rhombohedral ordered In2Se0.5S0.5 (R-3m), superlattice period 2 + 2 / DFT-r2SCAN / volume per atom: 26.4 Å³/atom
TaTi (P-3m1), 2 + 2 superlattice / DFT-PBEsol / volume per atom: 17.4 Å³/atom
Cr4BC (P4/mbm), 2 + 2 superlattice / HSE12 / volume per atom: 8.8 Å³/atom
orthorhombic Cr2CoB2 (Immm) / DFT-PBEsol / volume per atom: 8.5 Å³/atom
B8 AlAs / LAK / volume per atom: 18.3 Å³/atom [measured: AlAs (F-43m): volume = 22.67 Å³/atom (diffraction)]
MgIrRuCoC (Pmmm), 1 + 1 superlattice / MACE-MPA-0 (machine-learned potential) / volume per atom: 12.5 Å³/atom
tetragonal ZrTaNbN (P4mm), superlattice period 1 + 1 / DFT-PBEsol / volume per atom: 15.0 Å³/atom
rhombohedral ZrTl3Cd3 (R3m), superlattice period 2 + 2 / DFT-r2SCAN / volume per atom: 25.5 Å³/atom
orthorhombic CuIrAl4 (Pmmn), superlattice period 2 + 2 / BEEF-vdW / volume per atom: 16.8 Å³/atom
orthorhombic NbCuNi (Pma2), superlattice period 2 + 2 / SevenNet-l3i5 (machine-learned potential) / volume per atom: 13.5 Å³/atom
Co3Pt (P4/mmm) / MACE-MPA-0 (machine-learned potential) / volume per atom: 12.3 Å³/atom
tetragonal NdPt2Ge2 (I4/mmm) / MACE-MPA-0 (machine-learned potential) / volume per atom: 19.2 Å³/atom
CsCl-type RhIn / DFT-r2SCAN / volume per atom: 16.5 Å³/atom [measured: volume = 16.32 Å³/atom (diffraction)]
TaNbRu2Co2Al2 (P-4m2), 2 + 2 superlattice / DFT-PBEsol / volume per atom: 13.7 Å³/atom
monoclinic ordered Ba0.5Ca0.5ZnBiH (Pm), superlattice period 2 + 2 / DFT-PBEsol / volume per atom: 21.8 Å³/atom
trigonal ordered Mo0.5W0.5Al5 (P321), superlattice period 2 + 2 / PET-OMat-S (machine-learned potential) / volume per atom: 15.4 Å³/atom
tetragonal La4MgAgPb2 (P4/nmm), superlattice period 2 + 2 / DFT-HSE06 / volume per atom: 30.8 Å³/atom
rhombohedral IrPtAl2 (R-3m), superlattice period 4 + 4 / DFT-r2SCAN / volume per atom: 13.9 Å³/atom
antiperovskite Ba3SnO (Pm-3m) / BEEF-vdW / volume per atom: 33.4 Å³/atom [measured: volume = 32.34 Å³/atom (diffraction)]
BeGa2Te4 (I-4) / DFT-HSE06 / volume per atom: 28.7 Å³/atom
beta-cristobalite-type GeO2 (I-42d) / PET-MAD-S 1.6 (machine-learned potential) / volume per atom: 16.0 Å³/atom [measured: GeO2 (P42/mnm): volume = 9.23 Å³/atom (diffraction)]
K2CAs2 (C2/m) / PET-OMAD-S (machine-learned potential) / volume per atom: 30.7 Å³/atom
monoclinic BaSbO3 (C2/m) / DFT-HSE06 / volume per atom: 15.1 Å³/atom
LiPdAu (Imma), 1 + 1 superlattice / DFT-r2SCAN / volume per atom: 17.9 Å³/atom